With PET-OMat-S (machine-learned potential), we obtain for GeSnSeTe (R3m) a volume of 28.5 Å³ per atom.
Calculations on hexagonal TaNbCo₆ (No. 187) with DFT-PBE yield a volume of 12.0 Å³ per atom.
With DFT (LDA), we obtain for trigonal Si₆O (No. 162) a density of states within about 0.2 eV of the Fermi level of 0.353 states/eV per atom.
With GFN1-xTB (tight binding), we obtain for orthorhombic Mo₃TiSe₈ (No. 25) (remark: without LO-TO splitting) a top optical phonon of 285 cm⁻¹.
Calculations on KAgF2 (P-3m1) with DFT-r2SCAN yield a mean electron mass of 0.58 electron masses.
Calculations on In5PAs4 (R3m) with SCAN (remark: doubtful: the gap is so narrow that the bands may be crossed or inverted) yield a computed smallest direct gap of 0.030 eV.
With DFT-HSE06, we obtain for trigonal Sc₂InN₃ (No. 164) (under uniaxial strain of +1% in the [0001] direction) a computed smallest direct gap of 3.291 eV.
Calculations on hexagonal TaSiC₂ (No. 186) (under uniaxial strain of +4.5% in the [1-100] direction) with MACE-MPA-0 (machine-learned potential) yield a volume of 12.7 Å³ per atom.
With MACE-MPA-0 (machine-learned potential), we obtain for Cd4Hg2SeTe5 (P3m1) a bulk modulus of 35 GPa.
Calculations on Na2O (Fm-3m) (+2.4% uniaxial strain along [111], other dimensions held) with GW (G0W0@PBE) yield a computed smallest direct gap of 3.325 eV.
With PET-OMAD-S (machine-learned potential), we obtain for anatase-type ZrO2 (I41/amd) (remark: without LO-TO splitting) a top optical phonon of 604 cm⁻¹. Experiment gives ZrO2 (monoclinic, P21/c) a highest zone-centre phonon of 753 cm⁻¹ (powder, Raman spectroscopy).
With DFT (LDA), we obtain for rhombohedral Co₂OS (No. 166) (opposite spins on successive (0001) layers) (remark: doubtful: it includes the strain energy of another functional's geometry) an energy relative to the ferromagnetic start of -27.49 meV per Co atom.
With DFT-PBEsol, we obtain for monoclinic HfGeO₄ (No. 12) (lattice parameters set to HfTiO₄ values) a lowest optical phonon at the zone centre (negative if imaginary) of 65.31 cm⁻¹, a mean electronic relative permittivity of 3.911 and a long-wavelength refractive index (mean over directions) of 1.978.
With DFT-r2SCAN, we obtain for monoclinic ZrPdNi₂Si₄ (No. 6) (+1.5% equibiaxial strain in (001)) a density of states within about 0.4 eV of the Fermi level of 0.406 states/eV per atom, an energy relative to the unstrained cell of 3.325 meV/atom and a mean in-plane stress, positive in tension of 2.326 GPa.
Calculations on ferroelectric LiNbO3 (R3c) (+2.4% uniaxial strain along [11-20], other dimensions held) with DFT-PBE (remark: without LO-TO splitting) yield a top optical phonon of 852 cm⁻¹. As measured, unstrained LiNbO3 (R-3) has a highest zone-centre phonon of 738 cm⁻¹ (powder, Raman scattering).
With DFT-PBEsol, we obtain for orthorhombic Pt₃CoNi₈ (No. 47) (lattice parameters set to Fe₃CoNi₈ values) a net moment of 0.61 μB per atom.
Calculations on orthorhombic CuTlAl (No. 69) with DFT-PBEsol yield a density of 8.565 g/cm³, a mean distance to the nearest neighbour of 2.671 Å, a lattice constant a of 5.286 Å, a lattice constant b of 8.530 Å and a mean distance from the Tl site to its 15 nearest neighbours of 3.268 Å.
Calculations on orthorhombic IrNi₅Cu₂Al₈ (No. 65) with SCAN (remark: doubtful: it includes the strain energy of another functional's geometry) yield an energy of formation of -0.73 eV per atom.
Calculations on In2Ga2PAs3 (Pm) with DFT-PBEsol yield a lowest optical phonon at the zone centre (negative if imaginary) of 40.26 cm⁻¹.
With r2SCAN+SOC, we obtain for tetragonal Th₃Ge₂ (No. 127) (-0.75% equibiaxial strain in (001)) a density of states within about 0.2 eV of the Fermi level of 0.809 states/eV per atom.
Calculations on orthorhombic TiNi₃Al₈ (No. 21) with PET-OMat-S (machine-learned potential) yield a lowest optical phonon at the zone centre (negative if imaginary) of -43.86 cm⁻¹.
With GFN1-xTB (tight binding), we obtain for wurtzite InP (P63mc) a bulk modulus of 68 GPa. Experimentally, InP (zincblende, F-43m) has a bulk modulus of 71.1 GPa (single crystal, 300 K, from measured elastic constants, ultrasonic wave velocities).
Calculations on tetragonal Na₂Si₂O₅ (No. 123) (-0.5% equibiaxial strain in (100)) with DFT-PBEsol yield a volume of 9.6 Å³ per atom. Experiment gives unstrained Na2Si2O5 (P21/c) a volume of 13.64 Å³/atom (diffraction).
Calculations on orthorhombic BaSrRu₂O₆ (No. 44) (+1% equibiaxial strain in (001)) with DFT (LDA) (remark: doubtful) yield a net moment of 0.25 μB per atom.
With RPBE, we obtain for diamond cubic Sn a volume of 38.4 Å³ per atom. Experimentally, it has a volume of 34.19 Å³/atom (diffraction).
With revPBE, we obtain for α-GeTe (R3m) a volume of 29.5 Å³ per atom. Experimentally, GeTe (Fm-3m) has a volume of 26.81 Å³/atom (diffraction).
Calculations on trigonal CdBe₅Se₆ (No. 156) with GLLB-SC yield a computed band gap of 2.61 eV.
Calculations on tetragonal In₂PAs (No. 115) with RPBE+D3+SOC yield a computed band gap of 0.00 eV.
Calculations on tetragonal Pb₂SSe (No. 115) with LAK yield a mean electron mass of 0.44 electron masses.
Calculations on tetragonal Mg₂CdZnS₄ (No. 121) (-1.2% equibiaxial strain in (001)) with DFT-PBE yield a static permittivity of 8.0.
Calculations on Ga6AlSb7 (Imm2) (at 6 GPa) with DFT-PBEsol yield a hole mass (harmonic mean over directions) of 0.102 m_e.
With PET-OMat-S (machine-learned potential), we obtain for cubic V₃In₂N (No. 213) (remark: without LO-TO splitting) a top optical phonon of 441 cm⁻¹.